First-principles data

compound	space group	case	method	result	expt.
RbNiO₆I	P312	-	HSE06 hybrid DFT	calculated direct gap Eg,dir 3.234 eV	-
Zn₂Si₂As₃P	C2	-	GW (G₀W₀@HSE06)	calculated direct gap Eg,dir 1.913 eV	-
nitrogen	P1̄	pressure: 1 GPa	HSE06+D3(BJ)	calculated direct gap Eg,dir 8.964 eV; harmonic average of the effective mass of holes over crystal directions 4.039 mₑ	N2 (Pa-3): optical gap = 8.5 eV (film, 6 K, VUV absorption)
cubic cesium lead chloride	Pm3̄m	(001) in-plane biaxial strain of -1%	vdW-DF-C09	calculated direct gap Eg,dir 1.755 eV	-